Simulation summary

r2SCAN meta-GGA gives Al₃As₂Sb in Imm2, no. 44 a maximum distance from Sb to its first-shell neighbors of 2.660 Å.
GGA-PBEsol gives Rb2InGaH4 in Amm2 a Voigt–Reuss–Hill shear modulus of 9.69 GPa, a Hill Young's modulus E_H of 24.56 GPa, a ν_VRH of 0.267, a longitudinal sound speed in the polycrystalline material of 2.943 km/s and a transverse acoustic velocity v_T in polycrystalline form of 1.658 km/s.
r2SCAN meta-GGA gives body-centered cubic molybdenum (-1% uniaxial strain along [110]) a calculated band gap E_g of 0.00 eV. Experimentally, unstrained Mo (Im-3m) has a band gap of 0 eV (a metal, no gap).
r2SCAN meta-GGA predicts that Ti₄Cr in I4/m, no. 87 has a crystal density of 5.057 g/cc, a mean nearest-neighbour (NN) spacing of 2.566 Å, a lattice parameter along the a axis of 7.188 Å, a unit-cell parameter c of 3.094 Å and a mean bond length between the Ti site and its 14 nearest neighbours of 2.957 Å.
OFR2 gives ScCu₂ in P6/mmm, no. 191 a cell volume per atom of 15.3 Å³/atom.
r²SCAN+rVV10 predicts that Pt3Zn in P4/mmm has a cell volume per atom of 14.6 Å³/atom. In the lab, Pt3Zn (Pm-3m) shows a volume of 14.75 Å³/atom (diffraction).
HSE06 hybrid DFT gives ordered Ta₁.₅Nb₂.₅Al₀.₅Ga₀.₅Ge in P1, no. 1 a cell volume per atom of 16.9 Å³/atom.
MS0 predicts that Zr2TiC3 in I4/mmm has an E_f of -0.83 eV per atom.